Computed values

Ta5Sn [Cmmm], (010) surface, 6.8 Å film; r2SCAN meta-GGA; WF 5.0 eV
rutile SnO2 [P42/mnm], Ru substituting for Sn, 1 in 8; DD-PBE0; theoretical widest band gap in the vicinity of the Fermi level 3.166 eV; theoretical ε(lowest unoccupied) − ε(highest occupied) 3.166 eV; net spin magnetization integrated over the cell 2 Bohr magnetons; largest local spin magnetic moment μ_spin 1.365 Bohr magnetons [experiment: undoped SnO2 (P42/mnm): band gap = 3.6 eV (300 K, optical)]
Ta2NbWS8 [Pmm2], As dopant on a S site (As(S)) (site 4 of 4), substituted fraction x = 1/32; r²SCAN+D3(BJ); DOS within ~0.4 eV of EF 0.518 states/eV per atom
YCu4Al2 [I4/mmm], (101) surface, 7.9 Å film; PET-OMat-S (machine-learned potential); surface energy σ 1.4 J/m²
Al2BAs3, (010) slab, film thickness ~11 Å, plane indexed on the ordered lattice; HSE06 hybrid DFT; theoretical smallest direct gap 1.489 eV
ZrIrPt2 [P4/mmm], neutral N interstitial (N(i)), 32-site supercell; HSE06 hybrid DFT; DOS within ~0.4 eV of EF 0.390 states/eV per atom
ordered Cd0.5Hg0.5S [Pmc21], As dopant on a S site (As(S)) (site 2 of 2), substituted fraction x = 1/16; AM05; theoretical widest band gap in the vicinity of the Fermi level 0.337 eV; theoretical ε(lowest unoccupied) − ε(highest occupied) 0.000 eV
VCr5(010) [Cmmm], 12.0 Å thick film; r²SCAN+rVV10; DOS within ~0.2 eV of EF 0.724 states/eV per atom
Hf2Zr2NbN5 [I4mm]; DFT (PBEsol); C33 609.4 GPa; C44 117.0 GPa; Poisson's ratio (Hill) 0.256; polycrystalline longitudinal sound velocity 7.019 km/s; S-wave velocity of the polycrystalline material 4.017 km/s; θD from the mean sound velocity 590.7 K
ordered In0.2Al0.8As0.2Sb0.8 [R3m]; SevenNet-l3i5 (machine-learned potential); minimum optical phonon frequency ω_min at the Γ point (imaginary modes negative) 27.26 cm^-1
Sn3Se2S4 [P-1]; PET-OMat-S+D3(BJ) (machine-learned potential); volume 24 Å³ per atom
HfZr2S3Se3, 2D form; r2SCAN meta-GGA (remark: doubtful); electron affinity χ 5.1 eV
KNaSmNbO5 [P4/nmm], (100) surface, 5.6 Å film; HSE06 hybrid DFT; theoretical band gap 4.1 eV
AlB2-type NbB2 [P6/mmm]; r2SCAN meta-GGA; DOS within ~0.4 eV of EF 0.316 states/eV per atom
ordered Mg0.4Zn0.6Se0.8Te0.2(11-20) [R3m], 6.2 Å thick film; r2SCAN meta-GGA; electron affinity χ 3.3 eV
CuCdAlS3 [Cm], (010) surface, 3.8 Å film; HSE06 hybrid DFT; theoretical band gap 3.0 eV
TaMoC2 [P-3m1], B substituting for C, 1 in 18; r²SCAN+SOC; DOS within ~0.4 eV of EF 0.575 states/eV per atom
SrCaPI [R3m], neutral Sr vacancy defect (Vac(Sr)), 28-site supercell; DFT (PBEsol); net spin magnetization integrated over the cell 2 Bohr magnetons; largest local spin magnetic moment μ_spin 0.316 Bohr magnetons
NaIBr2(11-20) [P63/mmc], 4.6 Å thick film; HSE06 hybrid DFT; electron affinity χ 4.1 eV
WP2 [Cmc21], Pb substituting for W, 1 in 12; DFT-LDA (remark: doubtful: it includes the strain energy of another functional's geometry); energy of substitution 5.6 eV
CsNa2Bi [P-3m1]; PET-OMAD-S (machine-learned potential) (remark: without LO-TO splitting); highest phonon wavenumber at q = 0 (without LO–TO splitting) 159 cm^-1
L12 TiPd3 [Pm-3m], (311) surface, 7.0 Å film; DFT-LDA; WF 4.6 eV
TaNi3, (0001) slab, roughly 13 Å in thickness, outermost Ni sites occupied by Co; HSE06 hybrid DFT; total magnetic moment per atom 0.2 μB/atom
WMoS4 [Cmm2], sheet, 1 layer; HSEsol; VBM depth below vacuum 6.3 eV
In4AgAu7Bi2Sb2 [Cm]; DFT (PBEsol) (remark: doubtful: the cell and its end members may not have kept one structure); mixing enthalpy with respect to Amm2 In2Au4BiSb and Amm2 In2Ag4BiSb 0.785 meV atom⁻¹
K2AgCuF6 [I4/mmm], neutral F vacancy defect (Vac(F)), 30-site supercell; r²SCAN+D3(BJ); DOS within ~0.4 eV of EF 0.313 states/eV per atom
Y2Pd3RhGe4 [P-4m2]; HSE06 hybrid DFT; DOS within ~0.4 eV of EF 0.386 states/eV per atom
ZrNb2Al [P4/mmm], Sn dopant on an Al site (Sn(Al)), substituted fraction x = 1/8; r2SCAN meta-GGA; a-axis lattice constant 4.032 angstrom; lattice parameter c 4.623 angstrom; average nearest-neighbor distance at the 12-coordinate dopant site 3.031 angstrom; relative change in mean atomic volume 0.850 %
Hf3Au2Al [Fd-3m], Ag dopant on an Au site (Ag(Au)), substituted fraction x = 1/8; MACE-MPA-0 (machine-learned potential); energy of substitution 0.9 eV
Hf6GeAs2 [P31m], neutral O interstitial, 27-atom cell; HSE06 hybrid DFT; DOS within ~0.4 eV of EF 0.313 states/eV per atom
YLu2Au5 [Amm2]; PET-OMAD-S (machine-learned potential) (remark: doubtful: the cell and its end members may not have kept one structure); mixing enthalpy with respect to P-62m Y3Au5 and P-62m Lu3Au5 1.298 meV atom⁻¹
SrMnF6(11-20) [R-3m], 10.7 Å thick film; PET-OMat-S (machine-learned potential); surface energy σ 0.2 J/m²